* Al2BaSi2O8 (space group No. 148): HSE06 hybrid DFT computed least direct gap 6.98 eV
* SnKF3 (space group No. 161): DFT (PBEsol) volume 19 Å³/atom; vs lab value: SnKF3 (P-1): volume = 19.00 Å³/atom (293 K, diffraction)
* Ru2Ho3Ge3 (space group No. 63): r2SCAN+rVV10 density 9.77 g/cm³, energy above competing phases -8 meV/atom, states at Fermi level 0.37 per eV per atom
* BeCaSi (space group No. 129): r2SCAN meta-GGA energy of formation -0.3 eV/atom